Crystal & Symmetry & System & Functional & Remark & Result & measured \\
\hline
trigonal HgZn3Te4 (mercury zinc telluride) & P3m1 & - & PBEsol & doubtful: two programs disagree under PBEsol & directionally averaged lattice thermal conductivity κ_L at 300 K 2.696 W/(m·K); phonon thermal conductivity perpendicular to the c-axis at 300 K 3.207 W/(m·K); c-axis lattice thermal conductivity at 300 K 1.675 W/(m·K); direction-averaged lattice contribution to the thermal conductivity at 300 K with every element isotopically pure 2.746 W/(m·K) & - \\
rhombohedral NaInSe2 (sodium indium selenide) & R3m & - & PET-OMat-S (machine-learned potential) & - & directionally averaged lattice thermal conductivity κ_L at 300 K 1.295 W/(m·K); phonon thermal conductivity perpendicular to the c-axis at 300 K 1.585 W/(m·K); c-axis lattice thermal conductivity at 300 K 0.715 W/(m·K); direction-averaged lattice contribution to the thermal conductivity at 300 K with every element isotopically pure 1.298 W/(m·K) & - \\
PbHfO3 & R-3 & - & PET-OMat-S (machine-learned potential) & - & directionally averaged lattice thermal conductivity κ_L at 300 K 6.630 W/(m·K); phonon thermal conductivity perpendicular to the c-axis at 300 K 9.185 W/(m·K); c-axis lattice thermal conductivity at 300 K 1.521 W/(m·K); direction-averaged lattice contribution to the thermal conductivity at 300 K with every element isotopically pure 6.643 W/(m·K) & - \\
CdZn3S4 & Pmm2 & - & PET-OMat-S+D3(BJ) (machine-learned potential) & - & directionally averaged lattice thermal conductivity κ_L at 300 K 13.77 W/(m·K); direction-averaged lattice contribution to the thermal conductivity at 300 K with every element isotopically pure 14.64 W/(m·K) & - \\
tetragonal AgGaGeO4 & I-4 & - & PBEsol & doubtful & directionally averaged lattice thermal conductivity κ_L at 300 K 1.891 W/(m·K); c-axis lattice thermal conductivity at 300 K 1.801 W/(m·K); direction-averaged lattice contribution to the thermal conductivity at 300 K with every element isotopically pure 1.895 W/(m·K) & - \\
half-Heusler AsLiZn & F-43m & - & PBEsol & - & directionally averaged lattice thermal conductivity κ_L at 300 K 6.778 W/(m·K); direction-averaged lattice contribution to the thermal conductivity at 300 K with every element isotopically pure 6.948 W/(m·K) & - \\
rhombohedral LiNbO6S & R3 & - & r2SCAN & - & directionally averaged lattice thermal conductivity κ_L at 300 K 6.468 W/(m·K); phonon thermal conductivity perpendicular to the c-axis at 300 K 6.505 W/(m·K); c-axis lattice thermal conductivity at 300 K 6.394 W/(m·K); direction-averaged lattice contribution to the thermal conductivity at 300 K with every element isotopically pure 6.476 W/(m·K) & - \\
tetragonal BaMg2Sb2 (barium magnesium antimonide) & I4/mmm & - & PET-MAD-S 1.6 (machine-learned potential) & - & directionally averaged lattice thermal conductivity κ_L at 300 K 2.348 W/(m·K); phonon thermal conductivity perpendicular to the c-axis at 300 K 2.816 W/(m·K); c-axis lattice thermal conductivity at 300 K 1.410 W/(m·K); direction-averaged lattice contribution to the thermal conductivity at 300 K with every element isotopically pure 2.497 W/(m·K) & - \\
Li2CdZnAs2 & R3m & - & r2SCAN & - & directionally averaged lattice thermal conductivity κ_L at 300 K 3.569 W/(m·K); phonon thermal conductivity perpendicular to the c-axis at 300 K 3.750 W/(m·K); c-axis lattice thermal conductivity at 300 K 3.206 W/(m·K); direction-averaged lattice contribution to the thermal conductivity at 300 K with every element isotopically pure 3.630 W/(m·K) & - \\
Cd4Se3Te & P3m1 & - & PET-MAD-S 1.6 (machine-learned potential) & - & directionally averaged lattice thermal conductivity κ_L at 300 K 4.101 W/(m·K); phonon thermal conductivity perpendicular to the c-axis at 300 K 4.229 W/(m·K); c-axis lattice thermal conductivity at 300 K 3.845 W/(m·K); direction-averaged lattice contribution to the thermal conductivity at 300 K with every element isotopically pure 4.160 W/(m·K) & - \\
Mg3ZnO4 & Cmmm & -1% biaxial strain in the (001) plane & r2SCAN & - & directionally averaged lattice thermal conductivity κ_L at 300 K 23.64 W/(m·K); direction-averaged lattice contribution to the thermal conductivity at 300 K with every element isotopically pure 24.75 W/(m·K) & - \\
GeSi3 & P-4m2 & at 0.5 GPa & PET-MAD-S 1.6 (machine-learned potential) & - & directionally averaged lattice thermal conductivity κ_L at 300 K 86.09 W/(m·K); phonon thermal conductivity perpendicular to the c-axis at 300 K 92.16 W/(m·K); c-axis lattice thermal conductivity at 300 K 73.94 W/(m·K); direction-averaged lattice contribution to the thermal conductivity at 300 K with every element isotopically pure 96.15 W/(m·K) & Si0.75Ge0.25 (alloy, amorphous): thermal conductivity 0.76 W/(m K) (298 K, cross-plane, sputtered film), thermal conductivity 0.76 W/(m K) (film, differential 3-omega) \\
half-Heusler FeSbV & - & under uniaxial strain of +1.5% in the [001] direction & PET-OMat-S (machine-learned potential) & - & directionally averaged lattice thermal conductivity κ_L at 300 K 17.24 W/(m·K); phonon thermal conductivity perpendicular to the c-axis at 300 K 17.73 W/(m·K); c-axis lattice thermal conductivity at 300 K 16.25 W/(m·K); direction-averaged lattice contribution to the thermal conductivity at 300 K with every element isotopically pure 17.35 W/(m·K) & unstrained FeSbV (F-43m): thermal conductivity 13 W/(m K) (300 K); unstrained FeSbV (half-Heusler, F-43m): thermal conductivity 13 W/(m K) (298 K) \\
tetragonal Mg3Zn2O5 (magnesium zinc oxide) & I4/mmm & P = 6 GPa & r2SCAN & - & directionally averaged lattice thermal conductivity κ_L at 300 K 19.20 W/(m·K); phonon thermal conductivity perpendicular to the c-axis at 300 K 21.91 W/(m·K); direction-averaged lattice contribution to the thermal conductivity at 300 K with every element isotopically pure 19.81 W/(m·K) & - \\
tetragonal AsB2Sb & P-4m2 & +1.5% [100]/[001] shear strain & PET-OMat-S (machine-learned potential) & - & directionally averaged lattice thermal conductivity κ_L at 300 K 247.1 W/(m·K); phonon thermal conductivity perpendicular to the c-axis at 300 K 283.0 W/(m·K); c-axis lattice thermal conductivity at 300 K 175.3 W/(m·K); direction-averaged lattice contribution to the thermal conductivity at 300 K with every element isotopically pure 312.4 W/(m·K) & - \\
3C-SiC & F-43m & - & r2SCAN & - & directionally averaged lattice thermal conductivity κ_L at 300 K 479.4 W/(m·K); direction-averaged lattice contribution to the thermal conductivity at 300 K with every element isotopically pure 560.6 W/(m·K) & thermal conductivity 5 W/(cm K) (3C, 298 K) \\
monoclinic HfSnO4 (hafnium tin oxide) & P21/c & - & PET-OMat-S (machine-learned potential) & - & directionally averaged lattice thermal conductivity κ_L at 300 K 15.49 W/(m·K); direction-averaged lattice contribution to the thermal conductivity at 300 K with every element isotopically pure 15.72 W/(m·K) & - \\
trigonal Al3As2Sb & P3m1 & P = 1 GPa & PET-MAD-S 1.6 (machine-learned potential) & - & directionally averaged lattice thermal conductivity κ_L at 300 K 30.41 W/(m·K); phonon thermal conductivity perpendicular to the c-axis at 300 K 36.69 W/(m·K); c-axis lattice thermal conductivity at 300 K 17.83 W/(m·K); direction-averaged lattice contribution to the thermal conductivity at 300 K with every element isotopically pure 30.69 W/(m·K) & - \\
cubic BGa3N4 & P-43m & - & PBEsol & - & directionally averaged lattice thermal conductivity κ_L at 300 K 81.09 W/(m·K); direction-averaged lattice contribution to the thermal conductivity at 300 K with every element isotopically pure 90.82 W/(m·K) & - \\
NaCl-type MgSe & - & - & PBEsol & - & directionally averaged lattice thermal conductivity κ_L at 300 K 11.95 W/(m·K); direction-averaged lattice contribution to the thermal conductivity at 300 K with every element isotopically pure 12.31 W/(m·K) & - \\
orthorhombic Ta3N5 (tantalum nitride) & Cmcm & +2.25% isotropic strain within the (010) plane & PET-OMAD-S (machine-learned potential) & - & directionally averaged lattice thermal conductivity κ_L at 300 K 8.388 W/(m·K); direction-averaged lattice contribution to the thermal conductivity at 300 K with every element isotopically pure 8.389 W/(m·K) & - \\
cubic LiHfIrSi (lithium hafnium iridium silicide) & F-43m & - & r2SCAN & - & directionally averaged lattice thermal conductivity κ_L at 300 K 13.29 W/(m·K); direction-averaged lattice contribution to the thermal conductivity at 300 K with every element isotopically pure 13.41 W/(m·K) & - \\
AlN & Fm-3m & -2% biaxial strain in the (110) plane & PET-OMAD-S+D3(BJ) (machine-learned potential) & - & directionally averaged lattice thermal conductivity κ_L at 300 K 124.9 W/(m·K); direction-averaged lattice contribution to the thermal conductivity at 300 K with every element isotopically pure 125.1 W/(m·K) & unstrained AlN (P63mc): thermal conductivity 250 W/(m K) (ceramic) \\
trigonal MgCd7Te8 (magnesium cadmium telluride) & P3m1 & - & PET-OMat-S (machine-learned potential) & - & directionally averaged lattice thermal conductivity κ_L at 300 K 3.449 W/(m·K); phonon thermal conductivity perpendicular to the c-axis at 300 K 3.233 W/(m·K); c-axis lattice thermal conductivity at 300 K 3.881 W/(m·K); direction-averaged lattice contribution to the thermal conductivity at 300 K with every element isotopically pure 3.497 W/(m·K) & - \\